DFT results

cubic Zr$_{4}$AlN$_{3}$ (#221) by HSE06 -> lowest optical phonon at the zone centre (negative if imaginary) 110.8 cm⁻¹
monoclinic Ca$_{2}$Hf$_{3}$O$_{8}$ (#12) by PBEsol -> volume 13.9 Å³ per atom
tetragonal Mg$_{2}$ScCu (#99) by PBEsol (remark: without LO-TO splitting) -> top optical phonon 244 cm⁻¹
Zr3ScAg4 (I4mm) by MACE-MPA-0 (machine-learned potential) -> energy of formation -0.14 eV per atom
tetragonal Y$_{2}$RuZn$_{2}$ (#139) by PBEsol -> lowest optical phonon at the zone centre (negative if imaginary) 86.94 cm⁻¹
rhombohedral Pb$_{4}$GeSe$_{2}$Te$_{3}$ (#160) by GFN1-xTB (tight binding) (remark: without LO-TO splitting) -> top optical phonon 186 cm⁻¹
monoclinic BaPdO$_{3}$ (#12) by PBEsol -> volume 14.6 Å³ per atom
CsKH2S2 (Pm), +2% biaxial strain in the (100) plane, other dimensions held by HISS -> computed band gap 4.50 eV
hexagonal Y$_{3}$PtZn$_{3}$Si$_{2}$ (#189) by vdW-DF-cx -> density of states within about 0.2 eV of the Fermi level 0.431 states/eV per atom
orthorhombic TaPd$_{2}$ (#71), -2.25% biaxial strain in the (100) plane by PBEsol -> density of states within about 0.2 eV of the Fermi level 0.569 states/eV per atom, mean Fermi velocity 4.933 10⁵ m/s, energy relative to the unstrained cell 15.81 meV/atom, mean in-plane stress, positive in tension -6.949 GPa
tetragonal CdHgZn$_{2}$Te$_{4}$ (#82) by r²SCAN+D3(BJ) -> energy of formation -0.44 eV per atom
trigonal IrAg$_{2}$CuAl$_{4}$ (#156), +0.8% uniaxial strain along [11-20] by PET-MAD-S 1.6 (machine-learned potential) -> lowest optical phonon at the zone centre (negative if imaginary) 42.87 cm⁻¹
tetragonal NbCu$_{2}$ (#139) by BEEF-vdW -> computed band gap 0.00 eV
tetragonal HfTi$_{2}$Zn (#123) by r²SCAN -> resistivity at 300 K 47.6 μΩ cm
rhombohedral NiMoO$_{3}$ (#148), -1% biaxial strain in the (0001) plane by PBEsol -> volume 9.8 Å³ per atom
monoclinic TaNbV$_{3}$ (#8) by r²SCAN+SOC -> volume 15.2 Å³ per atom
ZrPd4Pt4 (Cm) by HSE06 -> density of states within about 0.4 eV of the Fermi level 0.652 states/eV per atom, energy of mixing from ZrPt8 and ZrPd8 in the I4/mmm structure -10.83 meV/atom
tetragonal PbMg$_{4}$SeTe$_{4}$ (#139) by HISS -> mean electron mass 0.27 electron masses
Pt6MgAl (Fm-3m) by r²SCAN -> lowest optical phonon at the zone centre (negative if imaginary) 50.10 cm⁻¹
rhombohedral PbBrI (#166) by rVV10 -> volume 39.1 Å³ per atom
cubic Cu$_{3}$N (#221), -1.5% uniaxial strain along [111] by PBEsol (remark: doubtful: the gap is so narrow that the bands may be crossed or inverted) -> computed smallest direct gap 0.686 eV [observed: Cu3N (Pm-3m): smallest direct gap = 2.21 eV (film, deposited in pure N2 at 3.5 Pa, Tauc plot)]
tetragonal AuNi$_{5}$Sn$_{2}$ (#139) by SevenNet-l3i5 (machine-learned potential) -> volume 14.1 Å³ per atom
CuAu-I-type MnPd, -2.25% uniaxial strain along [110] by HSE06 -> density of states within about 0.4 eV of the Fermi level 0.336 states/eV per atom, highest zone-centre vibration of the computed cell 209.6 cm⁻¹, largest spin moment on one atom 4.509 μB, energy relative to the unstrained cell 3.906 meV/atom, uniaxial stress, positive in tension -3.676 GPa [observed: unstrained MnPd (CuAuI type, P4/mmm): ordered moment = 4.4 μB (for Mn, 298 K, neutron diffraction)]
hexagonal LaSF (#187) by B3PW91 -> computed smallest direct gap 2.968 eV [observed: LaSF (P4/nmm): optical gap = 2.8 eV (at an unstated temperature)]
Ta5W (P-3m1) by SCAN -> density of states within about 0.2 eV of the Fermi level 1.122 states/eV per atom
orthorhombic HfTi$_{2}$Si$_{6}$ (#21) by HSE06 -> volume 14.7 Å³ per atom
ZnAlBO4 (I-4) by PBEsol -> mean electron mass 0.43 electron masses
CaPbSe2 (R-3m) by optB88-vdW -> volume 28.5 Å³ per atom
tetragonal Rb$_{2}$HCl (#123) by G0W0+BSE -> binding energy of the lowest direct exciton 1.193 eV, energy of the lowest bright exciton 4.855 eV, refractive index at 589 nm with excitons 1.662
wurtzite MgSe (#186), +1.5% biaxial strain in the (11-20) plane, other dimensions held by PBEsol (remark: without LO-TO splitting) -> top optical phonon 279 cm⁻¹
BiSb3S6 (Cm) by HISS -> computed smallest direct gap 1.306 eV
monoclinic HfZr$_{2}$N (#5) by r²SCAN -> volume 18.0 Å³ per atom